- tetragonal rutile vanadium dioxide: GGA-PBE (remark: doubtful: it includes the strain energy of another functional's geometry) formation energy -2.44 eV/atom [experiment: formation enthalpy -713 kJ/mol (tetragonal)]
- tetragonal Li2ZrSiO5 (space group No. 129): rigid-ion Morse (force field) shear modulus (Hill average) 95.37 GPa, Young's modulus (Hill average) 242.3 GPa, elastic constant C11 373.2 GPa, elastic constant C12 68.53 GPa, elastic constant C13 90.43 GPa, elastic constant C33 336.8 GPa
- tetragonal AgAl3 (space group No. 123), silicon atom occupying an aluminum lattice site (next to 4 Ag and 8 Al), 8.33% Si-doped, under -1% (001) epitaxial strain: DFT-LDA density of states within about 0.4 eV of the Fermi level 0.356 states/eV per atom
- HfSnS4 (space group Imma), (110) surface, 7.7 Å film: PBE0@PBE calculated band gap 2.50 eV
- tetragonal lithium hydroxide (LiOH) (space group No. 129), sheet, 5-layer: r2SCAN+D4 ionization potential 5.19 eV
- nickel (Ni), (110) face, d_slab = 11.0 Å: GGA-PBEsol work function 4.63 eV [experiment: work function 5.04 eV (fcc, single crystal, (110) face, photoemission)]
- monoclinic yttrium niobate (YNbO4) (space group No. 4): GGA-PBEsol (remark: without LO-TO splitting) highest zone-center phonon 752 cm-1 [experiment: YNbO4 (M fergusonite (monoclinic), C2/c): highest zone-centre phonon 832 cm⁻¹ (Raman-active modes only, Raman spectroscopy)]
- rhombohedral tungsten ditelluride (WTe2) (space group No. 160): GGA-PBE (remark: doubtful: it includes the strain energy of another functional's geometry) formation energy -0.05 eV/atom [experiment: WTe2 (Pmn21): formation enthalpy -38 kJ/mol (single crystal, 298.15 K, fluorine combustion calorimetry)]
- orthorhombic Hf3N2O3 (space group No. 63), carbon atom occupying a nitrogen lattice site, dopant: C, 25%: r²SCAN calculated gap between filled and empty levels 0.000 eV
- (100) orthorhombic NbMo surface (space group No. 65), d_slab = 8.1 Å: GGA-PBE mean distance to the nearest neighbour 2.683 Å, distance between the film's outermost nuclei 6.338 Å, shortest distance between two atoms 2.621 Å
- rhombohedral Mg5Au (space group No. 155), platinum atom occupying a gold lattice site, 1-in-4 replacement: GGA-PBEsol substitution energy -0.48 eV
- GeBi2Te4 (space group R-3m), sheet, 2 layers: HSEsol calculated band gap 0.95 eV [experiment: bulk GeBi2Te4 (R-3m): band gap 0.2 eV]
- scheelite-type PbWO4 (space group I41/a), (001) surface, 8.7 Å film: HSE06@PBE calculated band gap 4.00 eV [experiment: bulk PbWO4 (scheelite, I41/a): band gap 3.9 eV]
- monoclinic GaScO3 (space group No. 12): MACE-MPA-0 (machine-learned potential) formation energy -2.88 eV/atom
- GaN, (110) film, about 11 Å thick: PBE0@PBE electron affinity 3.53 eV
- cubic SrCaOsH6 (space group No. 216), rhenium atom occupying an osmium lattice site, 1-in-4 replacement: r²SCAN substitution energy 2.21 eV
- (10-10) rhombohedral ordered Si0.5Ge0.5 surface (space group No. 166), slab thickness 5.7 Å, H-passivated: r²SCAN calculated smallest direct gap 1.859 eV
- HfTiSi4 (space group Pm): rev-vdW-DF2 calculated band gap 0.00 eV
- (11-20) rhombohedral ordered SnS0.5Te0.5 surface (space group No. 166), d_slab = 6.4 Å: GGA-PBEsol mean distance to the nearest neighbour 2.829 Å, distance between the film's outermost nuclei 4.357 Å, shortest distance between two atoms 2.724 Å
- orthorhombic RuIn2 (space group No. 70), neutral vacant ruthenium site, 24-site supercell: GGA-PBEsol mean outward shift of the defect site's first shell of neighbours -0.012 Å, largest shift of a host atom 0.068 Å
- chalcopyrite lithium gallium selenide, silver atom occupying a lithium lattice site, 1-in-8 replacement: r²SCAN lattice constant a 5.892 Å, lattice constant c 10.84 Å, mean distance from the doped site to its 4 nearest neighbours 2.631 Å, change in volume per atom 0.845 %
- rutile germanium dioxide (space group No. 136), phosphorus atom occupying an oxygen lattice site, 1-in-16 doping, with -2% equibiaxial strain parallel to (001): DFT-LDA net spin moment of the cell 0.999 μB, largest spin moment on one atom 0.574 μB
- orthorhombic TiNb7N8 (space group No. 25), tantalum atom occupying a niobium lattice site (site 5 of 5), dopant: Ta, 14.3%: r²SCAN density of states within about 0.4 eV of the Fermi level 0.262 states/eV per atom
- (110) half-Heusler MnNiAs surface, d_slab = 10.0 Å: GGA-PBEsol (remark: doubtful: it includes the strain energy of another functional's geometry) surface energy 1.54 J/m2